{"formula": "BaMnCoP2", "sg": "I-4m2", "xc": "PBEsol", "DOS within ~0.2 eV of EF [states/eV per atom]": 0.542, "shear modulus (VRH average) [GPa]": 60.80, "E_Hill [GPa]": 150.9, "elastic stiffness c11 [GPa]": 200.9, "elastic stiffness c12 [GPa]": 65.93, "elastic stiffness c13 [GPa]": 62.62}
{"formula": "InAlAsSb", "sg": "P3m1", "case": "neutral Al vacancy, 36-atom cell, from the pure elements", "xc": "HSE06", "remark": "doubtful: it includes the strain energy of another functional's geometry", "E_form [eV]": 3.6}
{"formula": "tetragonal ordered Hg0.4Zn0.6Te", "sg": "I-4m2", "xc": "PET-OMAD-S+D3(BJ) (machine-learned potential)", "volume per atom [Å³/atom]": 29}
{"formula": "SrRuCoO6", "sg": "P312", "case": "neutral F interstitial, 27-atom cell, from the pure elements", "xc": "r²SCAN", "remark": "doubtful", "E_form [eV]": -0.4}
{"formula": "PdAsO4", "sg": "I41md", "case": "Sn substituting for As, 1 in 6", "xc": "r²SCAN", "substitution energy E_sub [eV]": -2.1}
{"formula": "triclinic Sr3Pd3Si (strontium palladium silicide)", "sg": "P-1", "case": "neutral vacancy on the Sr sublattice (next to 5 Pd and 3 Si), 28-atom host supercell, chemical potentials taken from the elemental phases", "xc": "AM05", "remark": "doubtful: it includes the strain energy of another functional's geometry", "E_form [eV]": 2.6}
{"formula": "CuC4N2H4Cl2", "case": "Cu-site Cd in a sheet, site fraction 1/4", "xc": "HSE06", "remark": "doubtful: two programs disagree under PBEsol", "total magnetization of the cell [μB]": 3, "largest local magnetic moment (spin contribution) [μB]": 0.704}
{"formula": "monoclinic cadmium stannate (Cd2SnO4)", "sg": "C2/m", "case": "neutral vacancy on the Cd sublattice, calculated in a cell of 28 atoms", "xc": "HSE06", "remark": "doubtful", "calculated largest energy gap near the Fermi level [eV]": 0.638}
{"formula": "famatinite-type Cu3SbSe4", "xc": "r²SCAN", "DOS within ~0.4 eV of EF [states/eV per atom]": 0.339}
{"formula": "CuB2C8N8", "sg": "C2/m", "case": "sheet, 2 layers", "xc": "rVV10", "magnetic moment [μ_B/atom]": 0.1}
{"formula": "tetragonal Ni3Ge (nickel germanide)", "sg": "I4/mmm", "case": "(1 0 0)-oriented surface, t_film = 5.4 Å", "xc": "r²SCAN", "DOS within ~0.2 eV of EF [states/eV per atom]": 1.135}
{"formula": "Rb2Cu2TiTe4", "sg": "C222", "case": "Sb substituting for Te, 1 in 16", "xc": "PBEsol", "substitution energy E_sub [eV]": 1.5}
{"formula": "cubic Sn4Fe4Ru3OsZr4", "sg": "P-43m", "xc": "r²SCAN", "volume per atom [Å³/atom]": 16}
{"formula": "orthorhombic strontium peroxide (SrO2)", "sg": "Immm", "case": "(0 1 0)-oriented surface, t_film = 10.9 Å", "xc": "r²SCAN", "ionization energy [eV]": 3.9}
{"formula": "orthorhombic CaRhBi intermetallic", "sg": "Pnma", "case": "(0 1 0)-oriented surface, t_film = 7.0 Å", "xc": "rev-vdW-DF2", "calculated band gap [eV]": 0.0}
{"formula": "stannite SnHgCu2Se4", "xc": "HSE06", "volume per atom [Å³/atom]": 25, "experiment": "volume 24.25 Å³/atom (diffraction)"}